- Cu2Al3 (0001) (space group P-3m1), film thickness 15.0 Å: GGA-PBEsol mean distance to the nearest neighbour 2.476 Å, distance between the film's outermost nuclei 13.55 Å, shortest distance between two atoms 2.424 Å
- ordered Hf0.5Zr0.5O2 (0 0 1) (space group P21/m), film thickness 7.1 Å: GGA-PBEsol (remark: doubtful: the cells may differ in a second way, such as a distortion that only some of them made, so their differences needn't come from the stated change) mean distance to the nearest neighbour 2.004 Å, distance between the film's outermost nuclei 5.669 Å, shortest distance between two atoms 1.978 Å
- SnPbGe2Se4 (space group Pm): GW (G0W0 from PBE) calculated band gap 0.84 eV
- MgZnSe2 (space group P4/mmm), As substituting for Se (next to 4 Mg and 2 Zn), 1 in 16: r²SCAN+SOC density of states within about 0.4 eV of the Fermi level 0.195 states/eV per atom
- H2ZnSiO4 (space group Pm), Sb substituting for Si, 1 in 4: GGA-PBE (remark: doubtful) net spin moment of the cell 0.295 μB, largest spin moment on one atom 0.078 μB
- AgSbBr4 (space group P2/m), sheet, 1 layer: PBE+D3(BJ) mean distance to the nearest neighbour 2.821 Å, height between the outermost atoms 3.455 Å, lattice constant a 4.046 Å, lattice constant b 7.159 Å
- TiSi2, slab cut parallel to the (001) plane, ~8 Å thick, outermost Ti replaced by V: LDA work function 4.32 eV
- CdTeMoO6 (space group P-421m), 2D sheet, 1L: rev-vdW-DF2 mean electron mass 1.09 electron masses
- LiAuI4 (space group P21/c), 2D sheet, 2L: r²SCAN+D3(BJ) ionization potential 6.37 eV
- ordered Hf0.5Zr0.5Se2 (space group C2/m), 2D sheet, 2L: GLLB-SC (remark: doubtful) mean electron mass 0.36 electron masses
- ordered BiI0.5Br0.5 (space group C2/m): PBE+D3+SOC (remark: doubtful: it includes the strain energy of another functional's geometry) energy of mixing from BiI and BiBr in the C2/m structure 1.587 meV/atom
- ordered Ge0.25Si0.75 (space group P3m1), silicon-site arsenic (site 5 of 9), sublattice concentration 1/27: GGA-PBE substitution energy 0.57 eV
- ordered ZrIn1.5Al1.5 (space group P-4m2), neutral aluminum-on-indium antisite defect (next to 4 Al, 4 In and 4 Zr), 32-atom simulation cell, with respect to the elemental phases: GGA-PBEsol (remark: doubtful: it includes the strain energy of another functional's geometry) defect formation energy -0.20 eV
- ZrPbGeSiO8 (space group I-4): GGA-PBEsol energy of formation -2.25 eV per atom
- TiVO4 (space group Pc): GGA-PBEsol energy of formation -2.75 eV per atom
- Ba2ZrTiO6 (space group Fm-3m): r²SCAN (remark: doubtful) hole mass (harmonic mean over directions) 1.240 m_e
- Mg2Zn2S3Se (space group Amm2): GGA-PBE volume 22.5 Å³ per atom
- ZnHg5Te6 (space group P1): PET-OMAD-S (machine-learned potential) volume 29.2 Å³ per atom
- Ge5Sn (space group I-4m2), (100) surface, 8.2 Å film, hydrogen-capped: GGA-PBEsol surface energy relative to the bulk and H2 molecules 0.377 J/m²
- cubic perovskite RbMgF3, neutral rubidium-site vacancy, supercell of 35 atoms: GGA-PBE mean outward shift of the defect site's first shell of neighbours 0.041 Å, largest shift of a host atom 0.050 Å
- Sc2Ge4InGaTe10 (space group P3m1): rVV10 density 5.690 g/cm³, mean distance to the nearest neighbour 2.910 Å, lattice constant a 4.232 Å, lattice constant c 34.63 Å, mean distance from In to its 3 nearest neighbours 2.882 Å, mean distance from Ga to its 3 nearest neighbours 2.766 Å
- cubic BaSnO3: rigid-ion Morse (force field) bulk modulus 154 GPa [measured: bulk modulus 145.8 GPa (polycrystal, 95% dense, ultrasonic pulse-echo)]
- SnPbGe6S3Se5, 2D sheet: LDA hole mass (harmonic mean over directions) 0.277 m_e, energy of mixing from Sn2Ge6S3Se5 and Pb2Ge6S3Se5 as such sheets -0.125 meV/atom
- Heusler VCo2Sn, tin-site lead, sublattice concentration 1/8: GGA-PBE (remark: doubtful: the average over energy may be far from the value at the Fermi level itself, and can even change the other way) spin polarisation near the Fermi level 56.28 %
- TiWCP (space group P-6m2), phosphorus-site sulfur (next to 6 Ti), sublattice concentration 1/8: GGA-PBE lattice constant a 3.196 Å, lattice constant c 11.37 Å, mean distance from the doped site to its 6 nearest neighbours 2.517 Å, change in volume per atom 0.107 %
- chalcopyrite ZnGeP2 (space group I-42d), Sn substituting for P, 1 in 16: GGA-PBE (remark: doubtful: it includes the strain energy of another functional's geometry) substitution energy 1.60 eV
- BiSbSe2Te (space group R3m), 2D sheet, 2L: PBE+D3(BJ) mean electron mass 0.09 electron masses
- FeIn2S4 (space group I41/amd), Cl substituting for S, 1 in 16: PW91 (remark: doubtful: it includes the strain energy of another functional's geometry) substitution energy -0.50 eV
- GaP (space group R-3m), neutral phosphorus-site vacancy, Ga-rich limit, 28-atom supercell: LDA defect formation energy 2.06 eV
- eta2-AlCu (space group C2/m): MACE-MPA-0 (machine-learned potential) volume 14.0 Å³ per atom [measured: volume 14.03 Å³/atom (diffraction)]
- Ag (1 1 1) (space group Fm-3m), film thickness 9.6 Å: GGA-PBE surface energy 0.73 J/m² [measured: Ag (Fm-3m): mean surface energy 1.13 J/m²]
- In2AlAsSb2 (0 1 0) (space group Imm2), film thickness 19.8 Å: PET-OMAD-S (machine-learned potential) surface energy 0.42 J/m²